Calculated properties

Compound	Symmetry	Method	Remark	Formation energy [eV/atom]	observed
NbMoCuAl3	P63mc	revTPSS	doubtful: it includes the strain energy of another functional's geometry	-0.33	-
orthorhombic Hg2CdTe3	Pmm2, #25	PET-OMAD-S+D3(BJ) (machine-learned potential)	-	-0.12	-
A15 PtNb3	Pm-3n, #223	DFT-HSE06	doubtful: it includes the strain energy of another functional's geometry	-0.51	-
TiMn7In	Imm2	MACE-MPA-0 (machine-learned potential)	doubtful: it relaxed to a cell whose proportions differ from the given one's by over 8%	0.03	-
orthorhombic Rh6Zr5Sc	Cmmm, #65	mBEEF	doubtful: it includes the strain energy of another functional's geometry	-0.90	-
marrite (PbAgAsS3)	-	SG4	-	-0.22	-
cubic InRu2Ta	Fm-3m, #225	DFT-HSE06	doubtful: it includes the strain energy of another functional's geometry	-0.58	-
Ti2Ni-type RhHf2	-	DFT (LDA)	doubtful: it includes the strain energy of another functional's geometry	-0.57	formation enthalpy = -201 kJ/mol (give or take 0.016)
rhombohedral V2TiC2	R-3m, #166	DFT-PBEsol	-	-0.70	-
tetragonal AuNa3O2	P42/mnm, #136	DFT-r2SCAN	-	-1.20	-
monoclinic Sn2TaS3Te3	Cm, #8	rev-vdW-DF2	-	-0.41	-
orthorhombic Cd3S2Te	Fdd2, #43	r2SCAN-L	doubtful: it includes the strain energy of another functional's geometry	-0.68	-
HfZr2PdNiCuAl3	Pm	DFT-HSE06	-	-0.67	-
trigonal Sn6PdBa2	P-3m1, #164	DFT-HSE06	doubtful: it includes the strain energy of another functional's geometry	-0.57	-
tetragonal CoIr2Ru	I-4m2, #119	r2SCAN+rVV10	doubtful: a missing or small moment may come from starting with too little spin, or none	0.10	-
trigonal PdCo6Fe	P3m1, #156	PET-OMat-S (machine-learned potential)	-	0.06	-
hexagonal CuPt3Y2	P63/mmc, #194	DFT-PBEsol	-	-0.98	-
AuAl	I4/mcm	r2SCAN+SOC	doubtful: it includes the strain energy of another functional's geometry	-0.36	AuAl (phase not stated): formation enthalpy = -18.5 kcal/mol, or -0.401 eV/atom (298 K)
Ba2CaB2Se2S4	P-1	r2SCAN-L	doubtful: it includes the strain energy of another functional's geometry	-1.49	-
orthorhombic ZnAg2F5	Cmcm, #63	SOGGA	doubtful: it includes the strain energy of another functional's geometry	-1.40	-
IrPtNi3Al5	P4mm	DFT-PBEsol	-	-0.77	-
rhombohedral Y2NO	R-3m, #166	DFT-HSE06	doubtful: it includes the strain energy of another functional's geometry	-2.45	-
monoclinic NbTaAlLaO8	P2, #3	DFT-r2SCAN	-	-3.22	-
Au2Al	Pnma	DFT-PBEsol	-	-0.37	Au2Al (γ): formation enthalpy = -104.7 kJ/mol
Ta4W2Mo3	P-3m1	DFT-HSE06	-	-0.16	-
Rh2Pt	Pnma	vdW-DF3-opt1	doubtful: it includes the strain energy of another functional's geometry	-0.02	-
trigonal InY3Mg2	P-3m1, #164	PET-MAD-S 1.6 (machine-learned potential)	-	-0.34	-
hexagonal Rh2Cr	P63/mmc, #194	r2SCAN+rVV10	-	-0.02	-
tetragonal MnWTa2	P4/mmm, #123	DFT-PBEsol	-	-0.14	-
monoclinic InBiTeS2	Pm, #6	r2SCAN+D3(BJ)	-	-0.48	-
orthorhombic BiSrAs	Cmcm, #63	MACE-MPA-0 (machine-learned potential)	-	-0.68	-
orthorhombic MnCuCs2I2Cl4	Fmmm, #69	r2SCAN+rVV10	-	-1.56	-